TlAuI₂ (No. 12), +1% [001] uniaxial strain, lateral dimensions fixed by SCAN+rVV10 => calculated Eg 1.74 eV
powellite (CaMoO₄), under biaxial strain of +1% in the (110) plane, other dimensions fixed by mBJ => calculated Eg 4.32 eV; vs measured: unstrained CaMoO4 (I41/a): band gap = 4.76 eV (single crystal, optical absorption edge)
CaZr₂Ir₂ (No. 139), (001) in-plane biaxial strain of +3% by HSE06 => calculated Eg 0.00 eV
RaSr2Se3 (P-3m1), +2% biaxial strain in the (11-20) plane by HSE06 => calculated Eg 2.98 eV
ZnIn₂SnP₄ (No. 121) by PBEsol+D3(BJ) => calculated Eg 0.76 eV
Ge4RuP4 (P1) by PBEsol => calculated Eg 0.98 eV
Y₂CuAgSe₄ (No. 8) by r2SCAN => calculated Eg 1.72 eV
Ra₂LaSbO₆ (No. 148) by PBEsol => calculated Eg 3.86 eV
In₄Bi (No. 164), ε_[1-100] = -0.8%, uniaxial by HSE06 => calculated Eg 0.00 eV
CsRbLi2Zn2O4 (C222), -1% uniaxial strain along [001] by HSE06 => calculated Eg 4.05 eV
GeSiO4 (P2221), on the lattice of SnSiO4 by HSE06 => calculated Eg 5.64 eV
GaAl₄P₂As₃ (No. 119), ε_[110] = -0.75%, uniaxial by HSE06 => calculated Eg 2.07 eV
CsInO₂ (No. 166) by GW (G0W0@PBEsol) => calculated Eg 3.27 eV
Sc₂AlN₃ (No. 71), P = 10 GPa by evGW@r²SCAN => calculated Eg 1.82 eV
NbMo₅ (No. 123) by HSE06 => calculated Eg 0.00 eV
SrZrO₃ (No. 194) by N12-SX => calculated Eg 5.13 eV
K₃NaC₄N₄ (No. 42) by DD-r²SCANH => calculated Eg 9.97 eV
Sn₄ZrS₄Se₆ (No. 156) by r²SCAN0 => calculated Eg 2.27 eV
LaScGa2 (P4/mmm), +1% uniaxial strain along [001], other dimensions held by mBEEF => calculated Eg 0.00 eV
Ag₂In₂SnSb (No. 115) by r2SCAN => calculated Eg 0.00 eV
Sc₂GaAlN₄ (No. 82), under biaxial strain of +2.4% in the (001) plane, other dimensions fixed by WC => calculated Eg 2.67 eV
InAl₄P₄Sb (No. 160) by M08-HX => calculated Eg 2.85 eV
SrHfO3 (R-3c), on the lattice of SrTiO3 by HSE06 => calculated Eg 6.15 eV; vs measured: unstrained SrHfO3 (cubic perovskite, Pm-3m): band gap = 6.1 eV
CaZn₂GaAl (No. 44) by LDA => calculated Eg 0.00 eV